Computed values

Compound; Symmetry; Case; Method; Remark; Result; experiment
Cd2AgAu5; I4/mmm; -; HSE; -; theoretical band gap 0.00 eV; -
TiNb3Co4Ni2Al2; Cm; -; SG4; -; density of states within about 0.4 eV of the Fermi level 0.876 states/eV per atom; -
InAl3N3Sb; P3m1; -; vdW-DF3-opt1; -; formation energy -0.62 eV/atom; -
AuAlSe2; P-4m2; -; r²SCAN+rVV10; -; volume 22.7 Å³/atom; -
BaScPd2Ga2; P-3m1; -; SCAN+rVV10; -; formation energy -0.87 eV/atom; -
Ca2Ag; I4/mcm; -; GGA-PBEsol; -; "resistivity times mean free path, ρλ (in the basal plane) 14.47 10⁻¹⁶ Ω m²; resistivity times mean free path, ρλ (along c) 15.56 10⁻¹⁶ Ω m²; Poisson's ratio (Hill average) 0.314; longitudinal speed of sound in a polycrystal 3.771 km/s; transverse speed of sound in a polycrystal 1.965 km/s; elastic Debye temperature 211.3 K"; -
NbWS4; P2/m; -; rVV10; -; lowest optical phonon at the zone centre (negative if imaginary) 55.76 cm⁻¹; -
ZrMoPt4; Pmmm; -; r²SCAN; -; "density 16.71 g/cm³; mean distance to the nearest neighbour 2.777 Å; lattice constant a 2.868 Å; lattice constant b 3.913 Å; lattice constant c 8.567 Å; mean distance from the Zr site to its 12 nearest neighbours 2.856 Å"; -
ordered Na0.25Li0.75Cl; Imm2; -; r²SCAN; -; "hole mass (harmonic mean over directions) 1.242 m_e; highest zone-centre vibration of the computed cell 392.3 cm⁻¹"; -
Ti3Cu2; I4/mmm; -; EAM (force field); -; "shear modulus (Hill average) 34.45 GPa; Young's modulus (Hill average) 93.33 GPa; elastic constant C11 116.2 GPa; elastic constant C12 99.40 GPa; elastic constant C13 101.2 GPa; elastic constant C33 129.6 GPa"; -
TaVWRu; P4mm; -; WC; -; "density of states within about 0.2 eV of the Fermi level 0.528 states/eV per atom; mean Fermi velocity 3.265 10⁵ m/s"; -
SrGeF; R-3m; -; GGA-PBEsol; -; formation energy -2.21 eV/atom; -
CuCdZnO3; P-3m1; -; LDA; -; "density of states within about 0.4 eV of the Fermi level 0.449 states/eV per atom; spin polarisation near the Fermi level -51.25 %; largest spin moment on one atom 0.553 μB"; -
LiBaBO3; C2/m; -; DD-r²SCANH+SOC; -; theoretical band gap 7.59 eV; -
ZnIn3AsTe4; P1; -; HSE; without LO-TO splitting; highest zone-center phonon frequency 218 cm-1; -
ZnPd5As; P4/mmm; on the lattice of MgPd5As; r²SCAN-L; -; density of states within about 0.2 eV of the Fermi level 0.418 states/eV per atom; -
Li2ReCl6; R-3; -; r²SCAN+D3(BJ); -; "density 3.578 g/cm³; mean distance to the nearest neighbour 2.402 Å; lattice constant a 6.195 Å; lattice constant c 17.29 Å; mean distance from the Re site to its 6 nearest neighbours 2.367 Å"; -
YC8; P6/mmm; -; HSE; -; theoretical band gap 0.00 eV; -
Hf3TiP4; P3m1; -; r²SCAN-L; -; formation energy -1.32 eV/atom; -
La2CdPbO4Br2; Amm2; -; GGA-PBEsol; -; volume 21.3 Å³/atom; -
Be2Cd2Se3S; Cm; on the lattice of Be2Zn2Se3S; DD-r²SCANH; -; theoretical smallest direct gap 3.466 eV; -
Ta2PtTi3; R-3m; -; HISS; -; volume 16.8 Å³/atom; -
2H-MoTe2; P63/mmc; +4.5% shear strain between [1-100] and [0001]; HSE; -; theoretical smallest direct gap 1.420 eV; unstrained MoTe2 (P63/mmc): smallest direct gap 1.06 eV (spectroscopic ellipsometry)
VWRhPt; Pmmm; -; HSE12s; -; "density of states within about 0.2 eV of the Fermi level 0.387 states/eV per atom; mean Fermi velocity 7.280 10⁵ m/s"; -